Computed values

1. CsMnBr3 (P63/mmc): DFT (PBE) second-order elastic constant C33 33.4 GPa, second-order elastic constant C44 2.1 GPa, second-order elastic constant C66 6.2 GPa; vs measured: C33 39.3 GPa (single crystal, 298 K, ultrasonic phase comparison), C44 2.9 GPa (single crystal, 298 K, ultrasonic phase comparison)
2. CdIn2S4 (Fd-3m): optB88-vdW V/N 23.7 Å^3/atom; vs measured: volume 22.48 Å³/atom (diffraction)
3. copper zinc silicon sulfide (Pmn2_1, no. 31): r²SCAN-L ΔHf -0.63 eV atom⁻¹
4. β-germanium disulfide: DFT (r2SCAN) ΔHf -0.40 eV atom⁻¹; vs measured: formation enthalpy -125 kJ/mol, or -0.431 eV per atom (at 298 K, by fluorine bomb calorimetry)
5. CdI2-type vanadium(II) chloride: B3LYP (remark: it relaxed far from the starting structure; in its own antiferromagnetic order) total magnetic moment per atom 0.00 μB/atom
6. manganese aluminate spinel: PBE0 second-order elastic constant C33 276 GPa, second-order elastic constant C44 114 GPa, second-order elastic constant C66 114 GPa; vs measured: C44 124.9 GPa (single crystal, Brillouin scattering)
7. Ni2NbSn (Fm-3m): DFT (r2SCAN) cohesive energy (Ec) 4.91 eV atom⁻¹
8. AlB2-type tantalum diboride: rev-vdW-DF2 V/N 9.2 Å^3/atom; vs measured: volume 8.98 Å³/atom (diffraction)
9. KSbSe2 (P-1, no. 2), r2SCAN+rVV10 optimized structure: r²SCANh theoretical VBM–CBM gap 2.17 eV
10. OsO4 (C2/c): r²SCAN+D4 theoretical Eg^dir 3.75 eV
11. barium manganese arsenide (I4/mmm, no. 139): r²SCAN0 characteristic Debye temperature Θ 259 K; vs measured: Debye temperature 246 K (tetragonal ThCr2Si2-type, calorimetric, low-temperature heat capacity)
12. Lu5Sn3 (P63/mcm): HSE06, corrected for spin-orbit coupling ΔHf -0.76 eV atom⁻¹
13. xenotime YPO4 (I41/amd): r²SCANh theoretical Eg^dir 7.78 eV; vs measured: optical gap 8.55 eV (powder, 7 K, exciton peak in VUV luminescence excitation spectrum)
14. orthorhombic copper monotelluride: MS2 P-wave velocity 2.31 km s⁻¹, speed of sound (shear) 1.40 km s⁻¹, characteristic Debye temperature Θ 151 K
15. PbVO2(SeO3)F (Pbca, no. 61): r²SCAN+rVV10 cohesive energy (Ec) 4.77 eV atom⁻¹
16. titanium monoboride (Pnma, no. 62): revPBE+D3 V/N 10.1 Å^3/atom; vs measured: volume 10.67 Å³/atom (diffraction)
17. tetragonal tungsten disilicide: AM05 shear modulus of a randomly oriented polycrystal 205 GPa, orientation-averaged Young's modulus 479 GPa, Poisson's ratio (polycrystalline average) 0.167, second-order elastic constant C11 451 GPa, second-order elastic constant C12 134 GPa, second-order elastic constant C13 104 GPa; vs measured: shear modulus 204 GPa, Young's modulus 438 GPa (tetragonal), Poisson's ratio 0.14, C11 442.8 GPa, C12 121.7 GPa, C13 81 GPa
18. defect chalcopyrite cadmium thiogallate: B3LYP theoretical Eg^dir 3.27 eV; vs measured: smallest direct gap 3.25 eV (thiogallate, 300 K, forbidden transition, optical)
19. CTGS (P321, no. 150): MS2 lattice parameter along the a axis 8.099 Å, c-axis lattice parameter 4.987 Å; vs measured: a = 8.112, c = 4.986 Å (diffraction)
20. 3R-silver gallium oxide, r2SCAN-optimized structure: RPA bulk elastic modulus 152 GPa; vs measured: bulk modulus 172 GPa (delafossite, powder, high-pressure X-ray diffraction)
21. rhombohedral sulfur: r²SCANh characteristic Debye temperature Θ 167 K; vs measured: S (α, Fddd): Debye temperature 250 K
22. Ba2GaSe4 (P2_1/c, no. 14): vdW-DF-cx ΔHf -1.48 eV atom⁻¹
23. rocksalt strontium telluride (Fm-3m, no. 225): r²SCAN-L lattice parameter along the a axis 6.676 Å; vs measured: a = 6.65 Å (rock salt)
24. hexagonal pentatitanium trisilicide: AM05 V/N 15.0 Å^3/atom; vs measured: volume 15.57 Å³/atom (diffraction)
25. chalcopyrite CdSiAs2 (I-42d): vdW-DF2 V/N 26.9 Å^3/atom
26. monoclinic tungsten trioxide (P2_1/c, no. 14), r2SCAN-optimized structure: B3LYP theoretical Eg^dir 3.29 eV; vs measured: smallest direct gap 3.5 eV (direct optical gap, photoelectrochemical)
27. antifluorite lithium oxide: BLYP second-order elastic constant C33 203 GPa, second-order elastic constant C44 54.4 GPa, second-order elastic constant C66 54.4 GPa; vs measured: C44 59 GPa (300 K, inelastic neutron scattering)
28. rocksalt sodium fluoride, r2SCAN-optimized structure: HLE17 theoretical Eg^dir 8.43 eV; vs measured: band gap 11.5 eV (approximate)
29. potassium nonahydridorhenate (P-62m, no. 189): rev-vdW-DF2 theoretical Eg^dir 5.12 eV
30. Na2In2SiS6 (Cc, no. 9): vdW-DF2 theoretical VBM–CBM gap 1.78 eV; vs measured: band gap 3.27 eV (monoclinic)
31. ZrSiS (P4/nmm): PBE+D3 second-order elastic constant C33 228 GPa, second-order elastic constant C44 91.7 GPa, second-order elastic constant C66 141 GPa
32. Zn2In2S5 (R3m, no. 160): r²SCANh theoretical VBM–CBM gap 0.81 eV; vs measured: band gap 2.5 eV (IIIa, 300 K, direct, E perpendicular to c, reflection)